Calculated properties

Pd3NiZn2 [P4/mmm]
functional: r2SCAN meta-GGA
computed energy gap: 0.00 eV

PtMo2Se2Te4 [P-6m2], -1% biaxial strain in the (0001) plane
functional: HSE06 hybrid DFT
computed energy gap: 0.00 eV

Ga₄AlBN₆ [R3]
functional: r2SCAN meta-GGA
computed energy gap: 3.16 eV

4H-germanium carbide, under uniaxial strain of -1.5% in the [0001] direction
functional: HSE06 hybrid DFT
computed energy gap: 2.94 eV

RuIr₆Ni [P4/mmm]
functional: AM05
computed energy gap: 0.00 eV

NbCoSi [F-43m], constrained to the MoCoSi lattice
functional: HSEsol
computed energy gap: 1.54 eV

CuBiTe [C2/c], constrained to the AuBiTe lattice
functional: r2SCAN+SOC
computed energy gap: 0.00 eV

Pb₃Zn₂STe₄ [R3m], under an applied pressure of 1.5 GPa
functional: r2SCAN meta-GGA
remark: doubtful: the gap is so narrow that the bands may be crossed or inverted
computed energy gap: 0.11 eV

Pt₆GeSi₂ [Fmmm], (001) biaxial strain, ε = +0.8%
functional: r2SCAN meta-GGA
computed energy gap: 0.00 eV

La₃CuZrS₇ [P6₃], (10-10) biaxial strain, ε = +1.2%
functional: HISS
computed energy gap: 3.22 eV

C₆Cl₄Te₆Ru₂ [C2/m], under an applied pressure of 2 GPa
functional: HSE06 hybrid DFT
computed energy gap: 1.70 eV

ZrHfSe2Te2 [P2/m], -1.5% uniaxial strain along [100]
functional: r2SCAN+rVV10
computed energy gap: 0.00 eV

ordered In₀.₅Ga₀.₂₅Al₀.₂₅Sb₀.₅As₀.₅ [Cm], +1.6% strain along [001], no Poisson relaxation
functional: LAK
computed energy gap: 0.45 eV

ordered Sr₀.₅Ca₀.₅O [R-3m], (0001) biaxial strain, ε∥ = +2%, ε⊥ = 0
functional: TASK
computed energy gap: 5.03 eV

Fe₃Mn₂ [I4/mmm]
functional: PBEsol+DMFT
computed energy gap: 0.00 eV

ZnTiN₂ (zinc titanium nitride) [Pna2₁]
functional: HSE06 hybrid DFT
computed energy gap: 3.53 eV

BiTiF₆ [R-3]
functional: PBEsol+DMFT
computed energy gap: 0.54 eV

YPtAlGe [Cmcm], (001) biaxial strain, ε = -3%
functional: r2SCAN meta-GGA
computed energy gap: 0.00 eV

BeO (beryllia) [P4₂/mnm]
functional: PBE0@PBE
computed energy gap: 9.78 eV
measured: BeO (P63mc): band gap = 10.5 eV (300 K, average over anisotropy)

HfPtTe₄ [P1]
functional: DFT-LDA
computed energy gap: 0.00 eV

AuCu [Pm-3m]
functional: GGA-PBEsol
computed energy gap: 0.00 eV

Rh2O3(II)-type Fe2O3 [Pbcn], +1% uniaxial strain along [100]
functional: PBEsol+DMFT
computed energy gap: 3.88 eV
measured: Fe2O3 (α): band gap = 2.1 eV (approximate, n-type)

CoRuCu₁₀ [Cm], Cm ordering
functional: HSE06 hybrid DFT
computed energy gap: 0.00 eV

ordered PbHgS₀.₅Te₁.₅ [P3m1]
functional: HSE06 hybrid DFT
computed energy gap: 0.36 eV

CdZn₆Se₇ [R3m], (0001) biaxial strain, ε = +0.75%
functional: HSE06 hybrid DFT
computed energy gap: 1.91 eV

TiNiGe [P-6m2], on the lattice of TiIrGe
functional: GGA-PBEsol
computed energy gap: 0.00 eV

CaLa₂PbO₆ [R-3], constrained to the CaLa₂GeO₆ lattice
functional: HSE06 hybrid DFT
computed energy gap: 5.45 eV

N (nitrogen) [C2/c], under an applied pressure of 6 GPa
functional: DD-r2SCANH
computed energy gap: 12.33 eV
measured: N2 (Pa-3): optical gap = 8.5 eV (film, 6 K, VUV absorption)

Ru₂Ge₃ [C2/c]
functional: LAK
computed energy gap: 0.40 eV
measured: Ru2Ge3 (tetragonal (high-temperature), P-4c2): band gap = 0.34 eV (high-temperature phase, from resistivity, resistivity vs temperature)

Fe₂Pt [Fd-3m], all spins aligned parallel
functional: EV93
computed energy gap: 0.00 eV

C₂H₉N₅S₇ [P-1]
functional: HLE17
computed energy gap: 0.87 eV

ordered Ga₀.₁₂₅Al₀.₈₇₅P₀.₂₅As₀.₇₅ [Pm], (100) biaxial strain, ε∥ = +2%, ε⊥ = 0
functional: M06-2X
computed energy gap: 4.13 eV